formula	space group	case	method	V/N [Å³ per atom]	experiment
T′-CuLa₂O₄	-	-0.75% biaxial strain in the (100) plane	DFT (LDA)	13.7	unstrained CuLa2O4 (Cmce): volume 13.63 Å³/atom (diffraction)
cubic AlN	Fm3̄m, no. 225	-	DFT-PBEsol	8.3	AlN (P63mc): volume 10.43 Å³/atom (diffraction)